Computed values

| compound | space group | case | experiment | functional | remark | result |
|---|---|---|---|---|---|---|
| Ti₂N₂FBr | Pmm2, #25 | sheet, 2L | - | LDA+U | doubtful | CBM depth below vacuum 5.33 eV |
| TaWGe₂Si₂ (100) surface | C2/m, #12 | d_slab = 16.4 Å | - | DFT-PBE | - | calculated E_gap 0.00 eV |
| NaMoO2 | R-3m | (11-20) surface, 4.2 Å film | - | RPBE | doubtful: it includes the strain energy of another functional's geometry | surface energy per unit area 0.96 J m⁻² |
| Co₃NiGeSi₃ | R3, #146 | neutral Ge vacancy, supercell of 32 atoms | - | DFT-PBEsol | - | DOS within ~0.4 eV of EF 0.386 states/eV per atom |
| BeZn2SSe2 | P3m1 | (11-20) surface, 9.5 Å film | - | DFT (r2SCAN) | - | ionization energy 6.03 eV |
| Au (001) surface | - | d_slab = 6.2 Å | Au (Fm-3m): mean surface energy 1.41 J/m² (near melting point) | DFT-PBE | doubtful: it includes the strain energy of another functional's geometry | surface energy per unit area 0.89 J m⁻² |
| Al₇PAs₆ | Cm, #8 | Al-site Ge (site 1 of 4), substituted fraction x = 1/14 | - | DFT-PBE | - | ΔE_sub 1.66 eV |
| Ge₅Si₇ | Cm, #8 | neutral Si vacancy (site 6 of 7), supercell of 36 atoms, under silicon-rich conditions | - | DFT-PBEsol | - | formation enthalpy 2.73 eV |
| Sn₃Se₅S | R3, #146 | sheet, 1-layer-thick film | bulk Sn3Se5S (alloy, P-3m1): optical gap 1.41 eV (300 K, piezoreflectance) | r²SCAN+D3(BJ) | - | calculated E_gap 1.15 eV |
| WCrSi4 | C2/m | (010) surface, 9.4 Å film | - | DFT-PBE | doubtful | DOS within ~0.2 eV of EF 0.643 states/eV per atom |
| NbWGe₂Si₂ (010) surface | Cm, #8 | d_slab = 9.8 Å | - | rev-vdW-DF2 | - | WF 4.70 eV |
| ordered Ge₀.₁₂₅Si₀.₈₇₅ | P-43m, #215 | neutral Si vacancy (next to 4 Si), supercell of 32 atoms, under germanium-rich conditions | - | DFT-PBEsol | doubtful: it includes the strain energy of another functional's geometry | formation enthalpy 3.67 eV |
| CuPt-ordered InGaAs2 | R3m | (11-20) surface, 4.2 Å film | - | DFT-PBE | - | CBM depth below vacuum 3.54 eV |
| SnGeBi₄Te₈ | C2/m, #12 | sheet, 1-layer-thick film | - | rVV10 | - | ionization energy 5.18 eV |
| Zr₃Mn₈Al | P3m1, #156 | - | - | DFT-PBE | - | DOS within ~0.4 eV of EF 1.238 states/eV per atom; spin polarisation of the electronic states near the Fermi level 8.63 %; highest spin magnetic moment among all atomic sites 1.355 μ_B |
| Cd4Te3Se | P-43m | - | - | DFT-PBEsol | - | lattice parameter a 6.394 Å |
| ordered MoS₀.₅Se₁.₅ | P3m1, #156 | Mo-site Fe (next to 6 Se), substituted fraction x = 1/8 | - | PBE+D3(BJ) | - | highest spin magnetic moment among all atomic sites 1.859 μ_B |
| InGaS₃ (110) surface | C2/m, #12 | d_slab = 11.0 Å | - | r²SCAN+rVV10 | - | CBM depth below vacuum 5.28 eV |
| ordered Zn₀.₇₅Cd₀.₂₅As₂ | C222, #21 | - | - | PET-OMat-S (machine-learned potential) | - | V/N 23.4 Å3/atom |
| B1 ZnO (001) surface | - | d_slab = 8.5 Å | bulk ZnO (phase not stated): band gap 3.2 eV (near room temperature) | PBE+D3(BJ) | - | calculated E_gap 0.77 eV |
| ZrMnAuIn | P4mm | (110) surface, 9.8 Å film | - | DFT-PBE | - | surface energy per unit area 0.93 J m⁻² |
| NbWS₄ | - | neutral S vacancy (next to 2 Nb and 1 W) in a sheet, supercell of 36 atoms | - | DFT-PBEsol | - | vertical distance between the top and bottom atoms 3.212 Å; mean outward relaxation of the nearest neighbours around the defect 0.000 Å; largest displacement of a host atom 0.091 Å |
| Ti₂CoNi₃Si₆ | Amm2, #38 | neutral Ni vacancy (site 1 of 2), supercell of 24 atoms | - | DFT-PBEsol | - | mean outward relaxation of the nearest neighbours around the defect -0.070 Å; largest displacement of a host atom 0.314 Å |
| Ti₂SiTe₆ | C2/m, #12 | - | - | DFT-PBE | - | E_form -0.44 eV per atom |
| RuIr₃Si₈ | Cmmm, #65 | - | - | revPBE | - | DOS within ~0.4 eV of EF 0.443 states/eV per atom |
| ordered Mg₀.₅Zn₀.₅O | R3m, #160 | - | Mg0.5Zn0.5O (alloy): band gap 4.5 eV (film, metastable solid solution) | HSEsol | - | calculated largest gap near EF 3.294 eV; calculated highest occupied to lowest unoccupied eigenvalue gap 3.294 eV |
| alpha-PbO2-type GeO2 | Pbcn | (100) surface, 4.3 Å film | - | HSE06@PBE | - | ionization energy 9.53 eV |
| E-phase TiNiSi (001) surface | - | d_slab = 13.9 Å | - | DFT (LDA) | doubtful: it includes the strain energy of another functional's geometry | surface energy per unit area 3.14 J m⁻² |
| HfZrSnSe₆ | - | sheet | - | HSE06@PBE | doubtful | calculated largest gap near EF 0.902 eV |
| K₃AuGe₄ | Pmmn, #59 | neutral Au vacancy, supercell size: 32 atoms, reference: pure elements | - | DFT-PBEsol | doubtful | formation enthalpy 1.32 eV |
| WSTe | R3m, #160 | sheet, 2L | - | PBE+D3(BJ) | - | mean nearest-neighbour distance 2.525 Å; vertical distance between the top and bottom atoms 9.840 Å; mean layer spacing 6.432 Å |
| hcp Ag | P63/mmc | (0001) surface, 16.4 Å film | Ag (Fm-3m): work function 4.74 eV | PBE+D3(BJ) | doubtful: the k-mesh, or the interpolation on it, may be too coarse | WF 4.55 eV |